formula; symmetry; system; method; remark; result; expt.
HfAl₂PbO₆ (112̄0); #164; 7.0 Å thick; PBEsol; -; electron affinity 2.99 eV; -
InNaTe₂ (101); #140; 10.8 Å thick; PBE; -; electron affinity 3.98 eV; -
rhombohedral graphite (carbon); #166; neutral hydrogen interstitial defect, 32-atom supercell at -0.75% equibiaxial strain parallel to (0001), pure elements as reservoirs; vdW-DF-cx; doubtful: it includes the strain energy of another functional's geometry; formation energy 1.41 eV; -
AlTiY₂N₄; #111; -; PBEsol; -; formation energy -1.38 eV/atom; -
In₃Ni₂ (0001); #164; 16.1 Å thick; PBEsol; doubtful: it includes the strain energy of another functional's geometry; surface energy 1.36 J/m2; -
Pt3Cd; Pm-3m; neutral Pt vacancy, 32-atom cell, Pt-rich; PET-OMat-S (machine-learned potential); -; formation energy 0.98 eV; -
PtRbCsCl₃Br₃; #160; -; r2SCAN+D3(BJ); doubtful: it includes the strain energy of another functional's geometry; formation energy -1.46 eV/atom; -
AlInSb2; P4/mmm; -; RPBE; doubtful: it includes the strain energy of another functional's geometry; energy of mixing from InSb and AlSb in the Fm-3m structure 41.35 meV/atom; -
ordered ZnS₀.₅Te₀.₅ (112̄0); #160; 4.1 Å thick; PBE; -; "mean distance to the nearest neighbour 2.359 Å; distance between the film's outermost nuclei 2.872 Å; shortest distance between two atoms 2.276 Å"; -
rutile CrO2; P42/mnm; (100) surface, 4.4 Å film; PBE; -; magnetic moment 0.67 μB/atom; -
beta-InSe; P63/mmc; sheet, 2 layers; r2SCAN+D3(BJ); -; electron affinity 4.50 eV; InSe (layered, R3m): electron affinity 4.45 eV (few layers)
ordered CsI₀.₅Br₀.₅; #123; -; B3PW91; -; computed band gap 5.22 eV; -
TaNbN2; Imm2; (100) surface, 5.8 Å film; r2SCAN; doubtful: it includes the strain energy of another functional's geometry; surface energy 3.31 J/m2; -
ordered Zr₀.₂Ti₀.₈N; #87; -; PBE; -; formation energy -1.70 eV/atom; -
Zn₃F₂Br₄; #139; -; PET-MAD-S 1.6 (machine-learned potential); -; formation energy -1.44 eV/atom; -
Li3Ga2; R-3m; (0001) surface, 4.6 Å film; LDA; -; density of states within about 0.2 eV of the Fermi level 0.511 states/eV per atom; -
Al₆P₂As₃Sb; #8; -; PBEsol; doubtful; hole mass (harmonic mean over directions) 0.277 m_e; -
PdSe2; Pa-3; (110) surface, 9.0 Å film; PBEsol; -; work function 4.92 eV; PdSe2 (puckered pentagonal layered, Pbca): work function 4.88 eV (film, 20 layers, Kelvin probe force microscopy)
Lu4SeS3; Pm-3m; -; r2SCAN; -; formation energy -2.00 eV/atom; -
SbGaSe₂Te; -; free-standing 2D crystal; HSE06; -; computed band gap 0.47 eV; -
ordered Ga₀.₂₅Al₀.₇₅N; #156; oxygen-for-nitrogen substitution (site 2 of 4), 1-in-16 doping, with +3% equibiaxial strain parallel to (0001); AM05; -; "computed widest gap near the Fermi level 2.695 eV; computed gap between filled and empty levels 0.000 eV"; Ga0.25Al0.75N (alloy, wurtzite, P63mc): band gap 5.25 eV (film, 300 K, deep-UV photoluminescence)
ZnBeO₂; #122; aluminum-for-zinc substitution, 1 of 8 replaced; SevenNet-l3i5+D3(BJ) (machine-learned potential); -; substitution energy -1.90 eV; -
CdI2-type platinum(IV) selenide; -; free-standing 2D crystal, N = 2 layers; PBE+D3(BJ); -; computed band gap 0.19 eV; PtSe2 (layered 1T, P-3m1): band gap 0.6 eV (few layers, 2 layers, scanning tunneling spectroscopy)
TiMgN₂ (001); #62; 10.7 Å thick; r2SCAN; -; ionization potential 4.16 eV; -
FeGa₇Se₈; #8; middle dopant–dopant configuration; PBEsol; doubtful: it includes the strain energy of another functional's geometry; interaction energy of the pair (negative for attraction) 0.020 eV; -
ordered Al₀.₅Ga₀.₅P₀.₅As₀.₂₅Sb₀.₂₅ (010); #8; 6.0 Å thick; CHGNet 0.3.0+D3(BJ) (machine-learned potential); -; surface energy 0.65 J/m2; -
ε-InAu₃ (100); -; 4.7 Å thick; PBEsol; -; density of states within about 0.2 eV of the Fermi level 0.373 states/eV per atom; -
ZrSSe; #156; free-standing 2D crystal, N = 5 layers; r2SCAN+D3(BJ); -; "mean distance to the nearest neighbour 2.605 Å; height between the outermost atoms 27.13 Å; mean spacing of the layers 6.031 Å"; -
elemental phosphorus; -; free-standing 2D crystal; HSE06; -; electron affinity 3.97 eV; -
ZrMoS₄; #187; bismuth-for-sulfur substitution (next to 3 Mo), 1 of 16 replaced; PBE+D3(BJ); -; "lattice constant a 3.374 Å; lattice constant c 11.92 Å; mean distance from the doped site to its 3 nearest neighbours 2.898 Å; change in volume per atom 1.308 %"; -
SnSiGe2; R3m; neutral Ge-on-Si antisite (site 2 of 2), 32-atom cell, from the pure elements; PBE; -; formation energy -0.17 eV; -
ordered Sn₀.₅Si₀.₅C; #122; lead-for-tin substitution, 1 of 8 replaced; PET-MAD-S 1.6 (machine-learned potential); -; substitution energy 1.68 eV; -